| formula | space group | case | experiment | functional | average volume per atom [Å³/atom] |
|---|---|---|---|---|---|
| Ge2 Pb1 Si1 | #25 | - | - | GAM | 28.2 |
| Ir1 W7 | #12 | - | - | SevenNet-0 (machine-learned potential) | 16.0 |
| Co1 Ge2 Hf2 Pt1 | #156 | - | - | HISS+SOC | 16.2 |
| CsRbTe | F-43m | - | - | LDA | 50.4 |
| Ge | Cmcm | - | Ge (Fd-3m): volume 22.63 Å³/atom (diffraction) | r2SCAN | 24.6 |
| Ga3 In1 P2 Sb2 | #115 | biaxially strained by -1% in the (001) plane | - | HSE06 | 25.5 |
| Cs1 H1 S1 | #11 | - | - | optB88-vdW | 29.3 |
| B1 N1 | #216 | +1.2% axial strain in the [001] direction | unstrained B1 N1 (F-43m): volume 5.91 Å³/atom (diffraction) | optB88-vdW | 6.0 |
| Br1 Cl1 Fr2 I4 K4 | #8 | - | - | PBEsol | 44.0 |
| La2 N1 Sn1 Y1 | #123 | - | - | PET-OMAD-S (machine-learned potential) | 24.5 |
| Ni1 Sb1 Sn1 | #216 | - | - | sX-LDA | 19.9 |
| In4P2AsSb | P3m1 | -2% biaxial strain in the (0001) plane | - | r2SCAN | 27.9 |
| PbMoF6 | R-3 | - | - | HSE06 | 20.7 |
| Sn2 Ti1 | #70 | - | - | HSE06 | 20.6 |
| V3ZnC2 | P63/mmc | - | - | HSE06 | 10.7 |
| Cs2KH6N3 | Cm | - | - | PBEsol | 16.6 |
| TiSnPtS6 | P3m1 | - | - | HSE06+D3(BJ) | 19.2 |
| Cd2 In2 S8 Zn3 | #22 | biaxially strained by -2.4% in the (001) plane | - | HSEsol | 22.1 |
| Fe1 N2 | #58 | - | - | PBEsol | 7.4 |
| MgNi2Al | P4/mmm | - | - | mBEEF | 12.6 |
| NiAl | Pmmn | - | NiAl (Pm-3m): volume 11.96 Å³/atom (diffraction) | PBEsol | 12.1 |
| Zn3Si5 | R-3m | - | - | PBEsol | 15.5 |
| rutile-type RuO2 | - | - | volume 10.45 Å³/atom (diffraction) | GFN1-xTB (tight binding) | 10.6 |
| Ti3Se | Cmcm | - | - | PBEsol | 15.8 |